DFT results

tetragonal BeLiVO4 [I-4], +2.25% biaxial (100) strain at constant perpendicular cell length by hybrid DFT (HSE06) => calculated minimum direct band gap 5.275 eV
trigonal Bi2STeCl2 [P3m1], uniaxially strained by +2% along [0001], zero transverse strain by DSH => calculated minimum direct band gap 1.956 eV
Zn2SSe [Pmm2] by rMGGAC => calculated minimum direct band gap 2.882 eV
trigonal KIrS2 [P-3m1] by TM => calculated minimum direct band gap 1.455 eV
LiTlC [F-43m] by LC-ωPBE => calculated minimum direct band gap 3.147 eV
orthorhombic InPO4 [Cmmm], [010]–[100] shear strain: +5.4% by SCAN => calculated minimum direct band gap 1.907 eV
orthorhombic In2HfO5 [Cmcm] by DD-RSH-CAM+SOC => calculated minimum direct band gap 5.571 eV
rhombohedral Ag3TaS3Te [R3m] by hybrid DFT (HSE06) => calculated minimum direct band gap 2.998 eV
cubic perovskite KZnF3, at 10 GPa by DFT (r2SCAN) => calculated minimum direct band gap 7.487 eV
rhombohedral ordered In0.5Ga0.5S [R3m], uniaxially strained by -0.5% along [0001] by HSE06+D3(BJ) => calculated minimum direct band gap 1.941 eV, E_strain 0.076 meV atom⁻¹, longitudinal stress in uniaxial tension (+) or compression (−) -0.221 GPa
tetragonal Cs2Sr2PBi [P4mm] by DFT (r2SCAN) => calculated minimum direct band gap 1.393 eV
Hf2CN4 [P-3m1], +2% uniaxial strain along [0001], other dimensions held by MGGAC => calculated minimum direct band gap 3.358 eV
hexagonal Mg5ZnO6 [P-6m2], -1% isotropic strain within the (11-20) plane by LAK => calculated minimum direct band gap 3.690 eV
orthorhombic MoW2N6 [C222], at 0.5 GPa by HSE03+SOC => calculated minimum direct band gap 1.370 eV
rhombohedral NaRhTe2 [R-3m] by hybrid DFT (HSE06) => calculated minimum direct band gap 1.339 eV
triclinic ordered Cs0.75Rb0.25AsH [P1], at 1 GPa by DD-RSH-CAM+SOC => calculated minimum direct band gap 1.940 eV
monoclinic SrCaMgSe3 [C2/c] by DFT (PBEsol) => calculated minimum direct band gap 2.266 eV
tetragonal RbNaSe [P4/nmm] by DFT-LDA => calculated minimum direct band gap 2.053 eV
cubic LiTaIrAl [F-43m] by PBEsol+D3(BJ)-ATM => calculated minimum direct band gap 1.290 eV
AgCl [P63mc] by hybrid DFT (HSE06) => calculated minimum direct band gap 2.775 eV [measured: AgCl (Fm-3m): smallest direct gap 5.1 eV (roughly, at an unstated temperature, from the absorption edge)]
monoclinic ordered Zn0.25Cd0.75S0.25Se0.5Te0.25 [Cm], uniaxially strained by +3% along [010] by HSE03 => calculated minimum direct band gap 1.303 eV, E_strain 3.787 meV atom⁻¹, longitudinal stress in uniaxial tension (+) or compression (−) 1.436 GPa
tetragonal In2GaP2As [I-4m2], -1.5% isotropic strain within the (001) plane by DFT (r2SCAN) => calculated minimum direct band gap 0.882 eV
orthorhombic ordered BeMgS0.5Te1.5 [Pmm2] by BLYP+D4 => calculated minimum direct band gap 1.810 eV
tetragonal AgZnAsSe4 [I-4] by hybrid DFT (HSE06) => calculated minimum direct band gap 1.738 eV